* Hf3 In2 Rh1 Zr3 (P-62m, no. 189): r2SCAN mean atomic volume 21.7 Å³ per atom
* Ba1 Cl4 Zn1 (Pnna, no. 52): r²SCAN+rVV10 mean atomic volume 27.9 Å³ per atom [measured: Ba1 Cl4 Zn1 (Pbcn): volume = 28.37 Å³/atom (diffraction)]
* As1 F6 Na1 (C2, no. 5): r2SCAN mean atomic volume 14.2 Å³ per atom
* Au1 I1 Te2 (Pmma, no. 51): r²SCAN+rVV10 mean atomic volume 31.0 Å³ per atom [measured: volume = 30.24 Å³/atom (diffraction)]